Calculated properties

Experiment gives unstrained SnTe (cubic, Fm-3m) a bulk modulus of 43.3 GPa (single crystal, 250 K, from single-crystal elastic constants). At the DFT-PBEsol level, SnTe (tin(II) telluride) [Fm-3m] (at the lattice parameters of GeTe) shows an incompressibility of 100 GPa.
At the MACE-MPA-0 (machine-learned potential) level, Ru2PtNiAl4 [Pm] (remark: doubtful: it relaxed to a cell whose proportions differ from the given one's by over 8%) shows an incompressibility of 139 GPa.
As measured, Mg2Ge (Fm-3m) has a bulk modulus of 54.6 GPa (Voigt average from measured stiffnesses). At the DFT-PBEsol level, antifluorite magnesium germanide shows an incompressibility of 53 GPa.
At the DFT-PBEsol level, YScAl2N4 [R-3m] shows an incompressibility of 214 GPa.
Experimentally, ScN (Fm-3m) has a bulk modulus of 221 GPa (powder, synchrotron XRD in a diamond anvil cell to 53.9 GPa). According to SevenNet-l3i5 (machine-learned potential), ScN [Fm-3m] (on the lattice of InN) has an incompressibility of 107 GPa.
According to MACE-MPA-0 (machine-learned potential), TiTaCo3Al3 [R-3m] has an incompressibility of 139 GPa.
At the TPSS level, Ca3CTe [Pm-3m] shows an incompressibility of 44 GPa.
According to DFT (LDA), Pb2ZnSe3 [P-3m1] has an incompressibility of 67 GPa.
At the PBE+D3(BJ) level, ordered In0.75Ga0.25Se [P3m1] shows an incompressibility of 27 GPa.
At the SevenNet-l3i5 (machine-learned potential) level, K4PbP2 [R-3m] shows an incompressibility of 13 GPa.
According to SevenNet-0 (machine-learned potential), ordered InP0.2As0.8 [I-4] has an incompressibility of 44 GPa.
At the PET-OMAD-S (machine-learned potential) level, W3VSi8 [P2/m] shows an incompressibility of 206 GPa.